[MACE-MPA-0 (machine-learned potential)] SrHfSe3 (Pm-3m) (remark: without LO-TO splitting): highest-frequency Γ mode without LO–TO splitting = 204 cm^-1
[DFT-PBEsol] Ru2Ni (Cmme, No. 67), lattice fixed to that of Fe2Ni: density of states within about 0.2 eV of the Fermi energy = 1.600 states/eV per atom
[PBE+D3(BJ)] HgMgS2 (P3m1): lowest Γ-point phonon frequency excluding acoustic modes (imaginary reported as negative) = 41.13 cm^-1
[MACE-MPA-0 (machine-learned potential)] RuIrNiAl3 (P4mm, No. 99) (remark: without LO-TO splitting): highest-frequency Γ mode without LO–TO splitting = 360 cm^-1
[DFT (r2SCAN)] clinopyroxene CaMgSi2O6: reciprocal of the direction-averaged inverse hole effective mass = 2.166 m_e
[RPBE] PbHf3Se8 (Cmmm, No. 65), -1.5% [010] uniaxial strain: density of states within about 0.4 eV of the Fermi energy = 0.424 states/eV per atom
[HSE06@PBE] alpha-Ga2O3 (R-3c, No. 167): computed direct band gap = 4.610 eV; vs expt.: smallest direct gap = 5.3 eV (α (corundum))
[DFT-PBEsol] orthorhombic perovskite BaTiO3, ε_biax = +2% in the (100) plane: mean atomic volume = 13 Å³ per atom; vs expt.: unstrained BaTiO3 (Amm2): volume = 12.85 Å³/atom (diffraction)
[PET-OMat-S (machine-learned potential)] Au2CuSn3 (P-3m1), +1% uniaxial strain along [1-100]: mean atomic volume = 22 Å³ per atom
[hybrid DFT (HSE06)] SiGe3 (Cmcm, No. 63): computed direct band gap = 0.763 eV
[DFT (r2SCAN)] MoS2, nanosheet, both in-plane lattice constants changed by -1.2%: conduction-band effective mass = 0.46 m_e
[MACE-MPA-0 (machine-learned potential)] fcc Ag, +3% [110] uniaxial strain: E_strained − E_unstrained = 2.880 meV atom⁻¹, uniaxial normal stress (compression negative) = 1.508 GPa
[DFT (r2SCAN)] BaCaTi2O6 (Pmm2, No. 25), +3% [010] uniaxial strain: d_max from O to its first coordination shell = 2.082 Å, average transverse strain = -1.068 %
[EAM (force field)] W3Al (Pm-3n) (remark: without LO-TO splitting): highest-frequency Γ mode without LO–TO splitting = 289 cm^-1
[DFT-PBEsol] Sc2In2AlN5 (R3m, No. 160), -0.75% [0001] uniaxial strain: mean atomic volume = 11 Å³ per atom
[DFT (r2SCAN)] AgCu4As3S4 (Pm), at 8 GPa: density of states within about 0.4 eV of the Fermi energy = 0.240 states/eV per atom
[HSE06@PBE] orthorhombic ZnSiN2 (Pna21), +4.5% shear strain between [010] and [001]: computed direct band gap = 4.895 eV
[MACE-MPA-0 (machine-learned potential)] Ba3NP (Pm-3m, No. 221): enthalpy of formation = -0.6 eV atom⁻¹
[DFT-PBEsol] LaCo3B4O12 (R32), +3% biaxial strain in the (0001) plane: reciprocal of the direction-averaged inverse hole effective mass = 2.110 m_e, E_strained − E_unstrained = 20.64 meV atom⁻¹, mean biaxial stress (tension positive) = 12.05 GPa
[PBE+D3(BJ)] LiAg7O4 (C2/m, No. 12), ε_biax = -1.5% in the (100) plane: computed direct band gap = 0.489 eV
[PET-MAD-S 1.6 (machine-learned potential)] cubic perovskite CsZnF3: lowest Γ-point phonon frequency excluding acoustic modes (imaginary reported as negative) = 118.0 cm^-1
[vdW-DF-cx] NbMoSe2Te2 (P-6m2, No. 187), under an applied pressure of 3 GPa (remark: doubtful: the average over energy may be far from the value at the Fermi level itself, and can even change the other way): density of states within about 0.2 eV of the Fermi energy = 0.813 states/eV per atom
[PET-OMat-S (machine-learned potential)] Ga2NP (P3m1): enthalpy of formation = -0.2 eV atom⁻¹
[DFT (r2SCAN)] Sr2ZrSnO6 (I4/m, No. 87): conduction-band effective mass = 0.50 m_e
[revPBE+D3] CdHgS2 (R3m): mean atomic volume = 25 Å³ per atom
[GFN1-xTB (tight binding)] WMoSe4 (P-6m2, No. 187), biaxially strained by +1.5% in the (0001) plane, cell otherwise fixed: computed band-gap energy = 0.9 eV; vs expt.: Mo0.5W0.5Se2 (monolayer, P63/mmc): optical gap = 1.65 eV (monolayer, 12 K, photoluminescence)
[rev-vdW-DF2] NiI2 (R-3m, No. 166), under an applied pressure of 3 GPa: unit-cell parameter a = 3.822 Å, unit-cell edge length c = 18.29 Å, density = 6.730 g/cc, average nearest-neighbor distance = 2.672 Å; vs expt.: NiI2 (hexagonal, R-3m) at ambient pressure: density = 5.834 g/cm³; NiI2 (rhombohedral R-3m layered) at ambient pressure: a = 3.922, c = 19.808 Å (300 K, hexagonal setting, neutron diffraction)
[MACE-MPA-0 (machine-learned potential)] HfLu (P-6m2) (remark: without LO-TO splitting): highest-frequency Γ mode without LO–TO splitting = 67 cm^-1
[DFT (r2SCAN)] YSc4GaN6 (Cm, No. 8): mean atomic volume = 12 Å³ per atom
[PBE+U] LiPdCrF6 (P-31c, No. 163): unit-cell parameter a = 5.168 Å, unit-cell edge length c = 9.346 Å
[DFT-PBEsol] zinc-blende ZnS (F-43m), +3% shear strain between [110] and [001] (remark: without LO-TO splitting): highest-frequency Γ mode without LO–TO splitting = 283 cm^-1; vs expt.: unstrained ZnS (F-43m): highest zone-centre phonon = 278 cm⁻¹ (at 16 K, by Raman scattering)
[SCAN] SrBi (Cmcm, No. 63): density of states within about 0.2 eV of the Fermi energy = 0.742 states/eV per atom, ⟨v_F⟩ = 4.333 10⁵ m/s